{"formula": "ZrICl", "sg": "R3m", "xc": "DFT-HSE06", "calculated smallest valence-to-conduction band separation at the same k-point [eV]": 1.90}
{"formula": "KNaCaSn", "sg": "F-43m", "xc": "DFT-HSE06", "calculated smallest valence-to-conduction band separation at the same k-point [eV]": 1.48}
{"formula": "NbZrF6", "sg": "Fm-3m", "xc": "DFT-r2SCAN", "calculated smallest valence-to-conduction band separation at the same k-point [eV]": 1.31}
{"formula": "NbCrF6", "sg": "I4/mmm", "xc": "r2SCAN+U", "calculated smallest valence-to-conduction band separation at the same k-point [eV]": 0.94}
{"formula": "NbCaSr2N3", "sg": "P21/m", "xc": "DFT-HSE06", "calculated smallest valence-to-conduction band separation at the same k-point [eV]": 1.57}
{"formula": "CuAlSnSe4", "sg": "P222", "xc": "HSEsol", "calculated smallest valence-to-conduction band separation at the same k-point [eV]": 0.91, "crystallographic density Dx [g/cm^3]": 5.14, "signed distance to the hull of all other phases (positive above) [meV atom⁻¹]": 23}
{"formula": "CaThF6", "sg": "P-6", "xc": "PBE0", "calculated smallest valence-to-conduction band separation at the same k-point [eV]": 10.26, "crystallographic density Dx [g/cm^3]": 5.32, "signed distance to the hull of all other phases (positive above) [meV atom⁻¹]": 15}
{"formula": "K2MoO4", "sg": "Fd-3m", "xc": "DFT-HSE06", "calculated smallest valence-to-conduction band separation at the same k-point [eV]": 6.18}
{"formula": "Bi4O5Te", "sg": "P1", "xc": "DFT-HSE06", "calculated smallest valence-to-conduction band separation at the same k-point [eV]": 1.91}
{"formula": "RbKMn2As2", "sg": "P4mm", "xc": "DFT-r2SCAN", "calculated smallest valence-to-conduction band separation at the same k-point [eV]": 1.18}
{"formula": "Sr2MnAlO5", "sg": "Ima2", "xc": "DFT-HSE06", "calculated smallest valence-to-conduction band separation at the same k-point [eV]": 3.04, "crystallographic density Dx [g/cm^3]": 4.78}
{"formula": "VAgOF5", "sg": "P4", "xc": "r2SCAN+U+rVV10", "calculated smallest valence-to-conduction band separation at the same k-point [eV]": 0.92}
{"formula": "Mn5As2Te2", "sg": "P-3m1", "xc": "DFT-HSE06", "calculated smallest valence-to-conduction band separation at the same k-point [eV]": 1.72}
{"formula": "CuPS", "sg": "Cc", "xc": "HSEsol", "calculated smallest valence-to-conduction band separation at the same k-point [eV]": 2.04, "crystallographic density Dx [g/cm^3]": 4.15}
{"formula": "Rb2Pt3S4", "sg": "Fmmm", "xc": "DFT-HSE06", "calculated smallest valence-to-conduction band separation at the same k-point [eV]": 2.64, "crystallographic density Dx [g/cm^3]": 6.29}
{"formula": "Hg3Tl2Se4", "sg": "P2/c", "xc": "r2SCAN+rVV10", "calculated smallest valence-to-conduction band separation at the same k-point [eV]": 1.20, "expt.": "Hg3Tl2Se4 (C2/c): optical gap = 1.57 eV (at an unstated temperature)"}
{"formula": "Cs3SbF6", "sg": "Fm-3m", "xc": "DFT-PBE", "calculated smallest valence-to-conduction band separation at the same k-point [eV]": 4.00}
{"formula": "LiTlCl2", "sg": "Cmcm", "xc": "DFT-HSE06", "calculated smallest valence-to-conduction band separation at the same k-point [eV]": 4.64}
{"formula": "BeK2SiS4", "sg": "C2", "xc": "DFT-r2SCAN", "calculated smallest valence-to-conduction band separation at the same k-point [eV]": 4.00}
{"formula": "Na2AuP", "sg": "Cmcm", "xc": "DFT-HSE06", "calculated smallest valence-to-conduction band separation at the same k-point [eV]": 0.81}
{"formula": "V2CdO6", "sg": "Pm", "xc": "DFT-HSE06", "calculated smallest valence-to-conduction band separation at the same k-point [eV]": 4.00}
{"formula": "ZnGeS2", "sg": "P63mc", "xc": "DFT-HSE06", "calculated smallest valence-to-conduction band separation at the same k-point [eV]": 2.07}
{"formula": "GaFeCa2O5", "sg": "Ima2", "xc": "r2SCAN+rVV10", "calculated smallest valence-to-conduction band separation at the same k-point [eV]": 1.31}
{"formula": "CdTl2SiTe4", "sg": "I-42m", "xc": "HSEsol", "calculated smallest valence-to-conduction band separation at the same k-point [eV]": 0.93, "calculated band gap including spin-orbit coupling [eV]": 0.70, "crystallographic density Dx [g/cm^3]": 7.17, "signed distance to the hull of all other phases (positive above) [meV atom⁻¹]": -14, "expt.": "density = 7.075 g/cm³ (tetragonal, X-ray density)"}
{"formula": "MnNa2KrI4", "sg": "I-42m", "xc": "DFT-r2SCAN", "calculated smallest valence-to-conduction band separation at the same k-point [eV]": 3.66}
{"formula": "CrZr6I12", "sg": "R-3", "xc": "DFT-HSE06", "calculated smallest valence-to-conduction band separation at the same k-point [eV]": 1.62}
{"formula": "MnOsF7", "sg": "P3m1", "xc": "r2SCAN+U", "calculated smallest valence-to-conduction band separation at the same k-point [eV]": 1.23}
{"formula": "K3NBr6", "sg": "C2/m", "xc": "DFT-HSE06", "calculated smallest valence-to-conduction band separation at the same k-point [eV]": 3.00}
{"formula": "V2Ca3O8", "sg": "C2/m", "xc": "DFT-HSE06", "calculated smallest valence-to-conduction band separation at the same k-point [eV]": 5.25, "expt.": "V2Ca3O8 (R3c): optical gap = 3.5 eV (fundamental absorption boundary, optical absorption)"}
{"formula": "RhAu3Cl6", "sg": "C2/m", "xc": "DFT-HSE06", "calculated smallest valence-to-conduction band separation at the same k-point [eV]": 2.44}
{"formula": "Mg6Y2S9", "sg": "P-31m", "xc": "DFT-HSE06", "calculated smallest valence-to-conduction band separation at the same k-point [eV]": 3.48, "crystallographic density Dx [g/cm^3]": 3.02, "signed distance to the hull of all other phases (positive above) [meV atom⁻¹]": 24}
{"formula": "Hf2SnO6", "sg": "P21/c", "xc": "DFT-r2SCAN", "calculated smallest valence-to-conduction band separation at the same k-point [eV]": 3.97}